{"compound": "indium(II) sulfide (InS)", "system": "two-dimensional (2D) nanosheet", "method": "PBEsol", "formation energy from the elements [eV atom⁻¹]": -0.5}
{"compound": "Sn2Ge2Se3Te", "space_group": "P4/mmm", "method": "SevenNet-0 (machine-learned potential)", "formation energy from the elements [eV atom⁻¹]": -0.3}
{"compound": "S8Se2Sn5", "space_group": "P-3m1", "system": "20% unlike-species pairs, P-3m1 ordering", "method": "MACE-MPA-0+D3(BJ) (machine-learned potential)", "formation energy from the elements [eV atom⁻¹]": -0.5}
{"compound": "Gd-Ru-Ga compound Gd2RuGa3", "space_group": "P6_3/mmc", "method": "PBE+U", "formation energy from the elements [eV atom⁻¹]": -0.6}
{"compound": "NaHS", "space_group": "P21/m", "method": "PBEsol", "formation energy from the elements [eV atom⁻¹]": -0.7, "measured": "NaHS (R-3m): formation enthalpy = -237.23 kJ/mol (298 K)"}
{"compound": "Zn4SSeTe2", "space_group": "P4/mmm", "method": "PBE", "formation energy from the elements [eV atom⁻¹]": -0.2}
{"compound": "TaW2MoS8", "space_group": "P-6m2", "method": "PBE+D3(BJ)", "formation energy from the elements [eV atom⁻¹]": -1.0}
{"compound": "paraelectric LiNbO3", "space_group": "R-3c", "method": "r2SCAN", "remark": "doubtful: it includes the strain energy of another functional's geometry", "formation energy from the elements [eV atom⁻¹]": -2.8, "measured": "LiNbO3 (rhombohedral, R3c): formation enthalpy = -1342 kJ/mol (powder, 298 K, oxide melt solution calorimetry with thermochemical cycle)"}
{"compound": "bismuth phosphide BiP6", "space_group": "C2/m", "method": "WC", "formation energy from the elements [eV atom⁻¹]": 0.1}
{"compound": "ReSSe", "space_group": "Imm2", "method": "PBE+D3(BJ)", "formation energy from the elements [eV atom⁻¹]": -0.3}
{"compound": "LaTiNS2", "space_group": "I212121", "method": "PBEsol", "formation energy from the elements [eV atom⁻¹]": -1.7}
{"compound": "Ca6CoO12Ti2Zn", "space_group": "R32", "method": "PBE", "remark": "doubtful: it includes the strain energy of another functional's geometry", "formation energy from the elements [eV atom⁻¹]": -2.8}